Mo2Ta2S3Se5 [P3m1], neutral missing tantalum atom (next to 3 S and 3 Se), periodic cell with 36 atoms / TASK / density of states within about 0.4 eV of the Fermi level: 0.267 states/eV per atom
Pt3RuSr2Ge4 [P-4m2] / DFT-r2SCAN / lattice constant a: 4.306 Å / lattice constant c: 10.41 Å
AlZnCuPd, (110)-oriented slab, about 11 Å thick, with gallium in place of the outermost aluminum / DFT-r2SCAN / work function: 4.80 eV
Ag2KCsF6 [I422] / LAK / density of states within about 0.4 eV of the Fermi level: 0.269 states/eV per atom
InAu4Sc2Mg(11-20) [R-3m], 9.4 Å thick / DFT-HSE06 / density of states within about 0.2 eV of the Fermi level: 0.479 states/eV per atom
SrZn2P2 [I4/mmm], Cu substituting for Zn, 1 in 10 / DFT-PBEsol / substitution energy: 0.27 eV
SrAl2S4 [Cccm] / DFT-PBEsol / volume: 22.9 Å³ per atom
AlAuS2(001) [C2/c], 5.8 Å thick / DFT-HSE06 / theoretical band gap: 3.02 eV
CuCo9WTa [R3m], niobium at the tantalum position, 1/4 substitution / r2SCAN+rVV10 / density of states within about 0.4 eV of the Fermi level: 0.743 states/eV per atom / spin polarisation near the Fermi level: -60.89 % / net spin moment of the cell: 38.99 μB / largest spin moment on one atom: 1.642 μB
LaPtAuAl2 [P4/nmm], (100) surface, 8.7 Å film / DFT-PBEsol / work function: 3.96 eV
SiBi4Se7 [P-3m1], Ge substituting for Bi (site 1 of 2), 1 in 12 / r2SCAN+rVV10 / lattice constant a: 4.077 Å / lattice constant c: 22.75 Å / mean distance from the doped site to its 6 nearest neighbours: 2.908 Å / change in volume per atom: -0.541 %
NaNbS6 [Cc], Cl substituting for S (site 1 of 6), 1 in 24 / DFT-HSE06 / theoretical widest gap near the Fermi level: 1.466 eV / theoretical gap between filled and empty levels: 1.466 eV / net spin moment of the cell: 1 μB / largest spin moment on one atom: 0.658 μB
NbNiSn [P63/mmc], Sb substituting for Sn, 1 in 12 / DFT-HSE06 / density of states within about 0.4 eV of the Fermi level: 0.498 states/eV per atom
Ga3Co2Mn(110) [P4/mmm], 7.8 Å thick / DFT-HSE06 (remark: doubtful: it includes the strain energy of another functional's geometry) / surface energy: 0.84 J/m²
GaAl15Ti4Hf4 [Cm], pair in the far arrangement / DFT-HSE06 (remark: doubtful: it includes the strain energy of another functional's geometry) / interaction energy of the pair (negative for attraction): -0.010 eV
Zn2CdS2Se(11-20) [R3m], 7.9 Å thick / DFT-HSE06 / surface energy: 0.26 J/m²
Co2MnScC [P4/mmm] / HSE12 / net moment: 1.22 μB per atom
Cu6Pt [R-3m] / DFT-r2SCAN / density of states within about 0.4 eV of the Fermi level: 0.294 states/eV per atom
CrAl3, (0001) film, about 9 Å thick, with Ga for the outermost Al / MS0 / net moment: 0.76 μB per atom
RbLi2YCl6 [R-3], neutral Y vacancy, 40-atom cell / r2SCAN+D3(BJ)-ATM / net spin moment of the cell: 3 μB / largest spin moment on one atom: 0.418 μB
Sr4Ba5(100) [I4/mmm], 14.3 Å thick / DFT-PBEsol / theoretical band gap: 0.00 eV
Si7C5 [Pm], neutral missing carbon atom (site 1 of 5), 48-atom cell, Si-rich growth conditions / vdW-DF3-opt2 (remark: doubtful: it includes the strain energy of another functional's geometry) / defect formation energy: 1.82 eV
CsCl-type H4NF / MS2 / volume: 5.7 Å³ per atom [measured: H4NF (P63mc): volume = 10.17 Å³/atom (diffraction)]
LiNaK4B2P4 [Cm] / SOGGA / mean electron mass: 0.88 electron masses